Experiment gives ZnGeN2 (Pna21) a highest zone-centre phonon of 785.9 cm⁻¹ (single crystal, polarized micro-Raman). PET-MAD-S 1.6 (machine-learned potential) gives zinc germanium nitride (ZnGeN2) (space group R-3m) (remark: without LO-TO splitting) a highest Γ-point phonon frequency of 674 cm-1. In experiments on Cu2O (cuprite, Pn-3m) at ambient pressure, the highest zone-centre phonon is 605 cm⁻¹ (single crystal, infrared reflectance with Kramers-Kronig transformation). PBEsol gives cuprite copper(I) oxide (external pressure of 8 GPa) (remark: without LO-TO splitting) a highest Γ-point phonon frequency of 714 cm-1. PET-OMat-S (machine-learned potential) gives SrCP2 (space group R-3m) (remark: without LO-TO splitting) a highest Γ-point phonon frequency of 1249 cm-1. r²SCAN gives rock-salt tin arsenide (external pressure of 1.5 GPa) (remark: without LO-TO splitting) a highest Γ-point phonon frequency of 91 cm-1. PBEsol gives alpha-ThSi2-type lanthanum disilicide (space group I4_1/amd) (constrained to the SrSi2 lattice) (remark: without LO-TO splitting) a highest Γ-point phonon frequency of 405 cm-1. In experiments on InP (zinc blende, F-43m), the highest zone-centre phonon is 302 cm⁻¹ (confocal micro-Raman). PET-OMAD-S (machine-learned potential) gives wurtzite indium(III) phosphide (space group P6_3mc) (remark: without LO-TO splitting) a highest Γ-point phonon frequency of 320 cm-1. PBEsol predicts that NaSbF6 (space group Fm-3m) (remark: without LO-TO splitting) has a highest Γ-point phonon frequency of 628 cm-1. PBEsol predicts that CrB-type BaPb (space group Cmcm) (remark: without LO-TO splitting) has a highest Γ-point phonon frequency of 103 cm-1. PET-OMAD-S (machine-learned potential) gives In2AlP2As (space group I-4m2) (remark: without LO-TO splitting) a highest Γ-point phonon frequency of 393 cm-1. PBEsol predicts that Ti2MoAl5 (space group P4/mmm) (remark: without LO-TO splitting) has a highest Γ-point phonon frequency of 350 cm-1. In experiments on Mg (P63/mmc), the highest zone-centre phonon is 7.23 THz (hcp, 290 K, Γ3+ mode, from force-constant fit to measured phonon data). PBEsol gives hcp magnesium metal (remark: without LO-TO splitting) a highest Γ-point phonon frequency of 255 cm-1. PBEsol gives MgZnO2 (space group P-6m2) (remark: without LO-TO splitting) a highest Γ-point phonon frequency of 507 cm-1. PBEsol gives ordered In0.5Sc0.5N (space group P-4m2) (remark: without LO-TO splitting) a highest Γ-point phonon frequency of 588 cm-1. PBEsol predicts that B2 ScAg (remark: without LO-TO splitting) has a highest Γ-point phonon frequency of 168 cm-1. PBEsol gives ZrWN (space group P4/nmm) (remark: without LO-TO splitting) a highest Γ-point phonon frequency of 454 cm-1. In experiments on unstrained SrO (Fm-3m), the highest zone-centre phonon is 224 cm⁻¹. PBEsol gives rock-salt strontia (space group Fm-3m) (under biaxial strain of +1% in the (111) plane) (remark: without LO-TO splitting) a highest Γ-point phonon frequency of 198 cm-1. PBEsol gives CdZnS2 (space group P-4m2) (remark: without LO-TO splitting) a highest Γ-point phonon frequency of 307 cm-1. PET-OMat-S+D3(BJ) (machine-learned potential) predicts that LiBGeSe4 (space group I-4) (remark: without LO-TO splitting) has a highest Γ-point phonon frequency of 585 cm-1. PET-OMat-S (machine-learned potential) gives ordered Ta0.5Nb0.5Al (space group Fm-3m) (remark: without LO-TO splitting) a highest Γ-point phonon frequency of 291 cm-1. PET-OMAD-S (machine-learned potential) gives beta-strontium disilicide (remark: without LO-TO splitting) a highest Γ-point phonon frequency of 437 cm-1. Measurements on Si (diamond, Fd-3m) at ambient pressure find a highest zone-centre phonon of 521 cm⁻¹ (Raman scattering). PBEsol gives diamond cubic Si (space group Fd-3m) (at 6 GPa) (remark: without LO-TO splitting) a highest Γ-point phonon frequency of 539 cm-1. PET-OMAD-S (machine-learned potential) gives ullmannite-type PdSbS (space group P2_13) (remark: without LO-TO splitting) a highest Γ-point phonon frequency of 281 cm-1. PBEsol gives InAl2P3 (space group I-4m2) (remark: without LO-TO splitting) a highest Γ-point phonon frequency of 428 cm-1. PBEsol gives delta′-niobium mononitride (space group P6_3/mmc) (remark: without LO-TO splitting) a highest Γ-point phonon frequency of 661 cm-1. r²SCAN gives AlB2-type scandium diboride (external pressure of 1.5 GPa) (remark: without LO-TO splitting) a highest Γ-point phonon frequency of 766 cm-1. PET-OMAD-S (machine-learned potential) gives VZr2CN2 (space group P3m1) (remark: without LO-TO splitting) a highest Γ-point phonon frequency of 630 cm-1. Experiment gives TiO2 (anatase, I41/amd) at ambient pressure a highest zone-centre phonon of 639 cm⁻¹ (powder, Raman). PBEsol gives anatase titania (external pressure of 7.5 GPa) (remark: without LO-TO splitting) a highest Γ-point phonon frequency of 648 cm-1. PBEsol gives TaVC2 (space group P-6m2) (remark: without LO-TO splitting) a highest Γ-point phonon frequency of 797 cm-1. In experiments on RbBr (Fm-3m), the highest zone-centre phonon is 88 cm⁻¹ (film, far-infrared transmission). PBEsol predicts that CsCl-type rubidium bromide (remark: without LO-TO splitting) has a highest Γ-point phonon frequency of 75 cm-1. PBEsol predicts that InAl2N3 (space group P3m1) (remark: without LO-TO splitting) has a highest Γ-point phonon frequency of 779 cm-1. PET-MAD-S 1.6 (machine-learned potential) predicts that Ti2CuAl (space group I4/mmm) (remark: without LO-TO splitting) has a highest Γ-point phonon frequency of 375 cm-1. PET-OMAD-S (machine-learned potential) predicts that RhO2 (space group P42/mnm) (remark: without LO-TO splitting) has a highest Γ-point phonon frequency of 730 cm-1.